MACE-MPA-0 (machine-learned potential) run on TaNO (C2/m) finished: volume = 14 Å³/atom [expt.: volume = 13.51 Å³/atom (diffraction)]
PBE+D3(BJ) run on hexagonal ordered GaTe0.5Se0.5 (No. 186) finished: volume = 27 Å³/atom
EAM (force field) run on Ta3Co2WMo3 (R3) finished: volume = 16 Å³/atom
PBEsol run on CeCu2Ge2 (I4/mmm) finished: volume = 17 Å³/atom
LDA run on monoclinic NbWHf2O8 (No. 6) finished: volume = 12 Å³/atom
PBEsol run on tetragonal FeCoNi (No. 107) finished: volume = 11 Å³/atom
Stillinger-Weber (force field) run on Cd4HgSe5 (Imm2) finished: volume = 28 Å³/atom
PET-OMAD-S (machine-learned potential) run on tetragonal BaCuSbF (No. 129) (remark: doubtful: it relaxed to a cell whose proportions differ from the given one's by over 8%) finished: volume = 22 Å³/atom
SevenNet-0 (machine-learned potential) run on monoclinic AlIn3BP5 (No. 8) finished: volume = 22 Å³/atom
PET-OMat-S+D3(BJ) (machine-learned potential) run on monoclinic Hf2TiSnS8 (No. 8) finished: volume = 21 Å³/atom
LDA run on cubic ordered MgSe0.75S0.25 (No. 221) finished: volume = 19 Å³/atom
PET-MAD-S 1.6 (machine-learned potential) run on orthorhombic ordered Ge0.8Sn0.2 (No. 44) finished: volume = 25 Å³/atom
LDA run on body-centered cubic Ag finished: volume = 16 Å³/atom [expt.: Ag (Fm-3m): volume = 17.05 Å³/atom (293 K, diffraction)]
MACE-MPA-0 (machine-learned potential) run on rhombohedral Sr3MgIrO6 (No. 167) finished: volume = 14 Å³/atom
LDA run on GeSb2Te4 (R3m) finished: volume = 30 Å³/atom
PBE run on bct In finished: volume = 27 Å³/atom [expt.: volume = 26.14 Å³/atom (diffraction)]
PBE+D3(BJ) run on alpha-AgF2 (Pbca) finished: volume = 14 Å³/atom [expt.: volume = 13.80 Å³/atom (diffraction)]
SevenNet-0 (machine-learned potential) run on monoclinic Al2Si2O7 (No. 15) finished: volume = 11 Å³/atom
Tersoff (force field) run on alpha-quartz SiO2 (P3221) finished: volume = 14 Å³/atom [expt.: volume = 12.58 Å³/atom (298 K, diffraction)]
PBE run on Cs5Sr2BiSb2 (I4mm) finished: volume = 51 Å³/atom
PET-MAD-S 1.6 (machine-learned potential) run on PtBi2 (I4/mmm) finished: volume = 26 Å³/atom [expt.: PtBi2 (Pa-3): volume = 25.08 Å³/atom (diffraction)]
MACE-MPA-0 (machine-learned potential) run on hexagonal La2O3 (No. 164) finished: volume = 17 Å³/atom [expt.: La2O3 (Ia-3): volume = 18.62 Å³/atom (diffraction)]
PET-OMat-S (machine-learned potential) run on NbVC (P3m1) finished: volume = 13 Å³/atom
GFN1-xTB (tight binding) run on zinc-blende GaP (No. 216) finished: volume = 23 Å³/atom [expt.: volume = 20.24 Å³/atom (diffraction)]